compound; space group; theory; bulk modulus [GPa]; experiment
Ag3F8; P21/c; r2SCAN; 28; -
Sc5Rh6Au; Immm, orthorhombic; r2SCAN; 158; -
C15H19ClO3; P-1, triclinic; r2SCAN+rVV10; 9; -
ScZr3Mo8; R3m, rhombohedral; r2SCAN; 190; -
BaLaZnNbO6; P1; r2SCAN; 146; -
Ba2NF; R-3m, rhombohedral; r2SCAN; 52; -
Y2MgRuC; P4/mmm; r2SCAN; 105; -
Sc2TiAlC; P4/mmm, tetragonal; r2SCAN; 121; -
Nb2Mn3Sn; P63/mmc, hexagonal; r2SCAN; 121; -
Ca2MgPd3; R-3m; r2SCAN; 78; -
C20H26N4; P-1; r2SCAN+rVV10; 13; -
Li6Si2O7; P-421m, tetragonal; r2SCAN; 88; -
Y3PdAl3Sn2; P-62m, hexagonal; r2SCAN; 81; -
TbCrTeO6; P-31c, trigonal; r2SCAN+U; 164; -
ScMg3; Fm-3m, cubic; r2SCAN; 46; -
TbAgSn; P63mc, hexagonal; r2SCAN; 79; -
HfTi2NiPd3As4; Pm; r2SCAN; 141; -
C-type CrP3O9; Cc; r2SCAN+U; 63; -
CrVO4-type TiPO4; -; r2SCAN+U; 106; bulk modulus 72 GPa (single crystal, room-temperature X-ray diffraction under pressure)
LaHf2Rh2; I4/mmm, tetragonal; r2SCAN; 114; -
TiRh3Zn2; Cmmm, orthorhombic; r2SCAN; 204; -
TaNi4Ga3; R-3m, rhombohedral; r2SCAN; 186; -
Ta2OTe4Br10; P-1, triclinic; r2SCAN+rVV10; 18; -
KAs2; C2/m, monoclinic; r2SCAN+rVV10; 27; -